Computed values

B2CY (R-3m) by r2SCAN meta-GGA => crystallographic density D_x 4.49 g/cm³, DOS at the Fermi level 0.219 per eV per atom
Cd2CuLuSe4 (R3m) by r²SCAN+rVV10 => E_f -1.01 eV per atom
Cs2Ge2Hg3S8 (P-1) by r²SCAN+rVV10 => V/N 27.8 Å³ per atom
Pt3Pb2Te2 (P-3m1) by r²SCAN+rVV10 => E_f -0.31 eV per atom
NaO2Y (R-3m) by DD-r²SCANH with spin-orbit coupling => minimum direct energy gap less the fundamental gap with the dielectric-dependent hybrid DD-r²SCANH 0.00 eV
InP3 (R-3m) by r2SCAN meta-GGA => E_f -0.14 eV per atom
Au4K3Zn5 (Cm) by r²SCAN+rVV10 => E_f -0.20 eV per atom
CuNaSe (P4/nmm), temperature: 300 by PET-MAD, anharmonic (SCPH), on a structure that the potential relaxed and DFT didn't => lowest static phonon frequency in the supercell at room temperature (SCPH, machine-learned potential) 31 cm⁻¹, SCPH static frequency of the lowest cell-doubling phonon at room temperature with an MLIP 31 cm⁻¹, SCPH anharmonicity score at room temperature computed with a machine-learned interatomic potential 0.44, F_vib(300 K, SCPH, MLIP) -44.1 meV per atom, temperature above which the structure is dynamically stable by SCPH with a machine-learning interatomic potential 0.0 K
GeO2 (I-42d) by r2SCAN meta-GGA => V/N 16.0 Å³ per atom; vs measured: GeO2 (P42/mnm): volume = 9.23 Å³/atom (diffraction)
Br2GaI2K (Cc) by evGW0 from r²SCAN => minimum direct band gap (evGW0) 6.02 eV
Ni2SiSr (P63/mmc) by r2SCAN meta-GGA => V/N 18.3 Å³ per atom
Ba2BiSb2 (Immm) by r²SCAN+rVV10 => transport spin polarization (negative if minority spins dominate) 0.0 %
AsClO (P21) by HSE06 hybrid DFT => theoretical band-gap energy 3.87 eV
AgBrCl4 (I4/mcm) by r²SCAN+rVV10 => crystallographic density D_x 3.81 g/cm³, atomisation energy per atom 1.91 eV per atom
NaNbO2 (P63/mmc) by r²SCAN with independent particles and HSE06's gap => difference in optical absorption threshold between polarizations 0.34 eV
TlYb2 (Pnma) by PBEsol, Reuss's bound at 300 K => bulk modulus in the Reuss approximation at room temperature calculated with the PBEsol functional 33 GPa
Cl12HgInY3 (Cm) by HSE06 hybrid DFT => theoretical band-gap energy 1.07 eV
AcTe2S (Cmcm) by r²SCAN+rVV10 => V/N 30.3 Å³ per atom
CaLi2Na2P2 (R-3m), start: r²SCAN by derived from G0W0 from r²SCAN => theoretical absolute difference between the G0W0 band gap and 2.3 eV 0.14 eV
2H-WSeS (P63mc) by rev-vdW-DF2 => magnetic moment 0.00 μ_B/atom
Al2C2NTi5 (R-3m) by GGA-PBEsol => product λ⟨ω²⟩ of EPC constant and mean square phonon frequency 387 meV², ω_ln 34.7 meV
NNbO (C2/m) by DD-r²SCANH with spin-orbit coupling => minimum direct energy gap less the fundamental gap with the dielectric-dependent hybrid DD-r²SCANH 0.19 eV
O5Sc2Zr (P-1) by a learned potential, harmonic, on a structure that the potential relaxed and DFT didn't => frequency of the softest zone-centre optic mode with a machine-learning interatomic potential (negative when imaginary) 118 cm⁻¹, MLIP highest zone-center phonon frequency without the non-analytical correction 741 cm⁻¹, MLIP-predicted frequency of the softest cell-doubling mode (negative for an unstable mode) 71 cm⁻¹, largest imaginary phonon frequency from a machine-learning potential (given as negative, 0 if none) 0 cm⁻¹, highest phonon frequency from a machine-learned interatomic potential 814 cm⁻¹, first moment of the normalised phonon DOS from a machine-learned potential 386 cm⁻¹
LiTcGa2 (I4/mmm) by phonons alone in PBEsol, at 300 K => electronic mean free path ℓ at room temperature 22.1 nm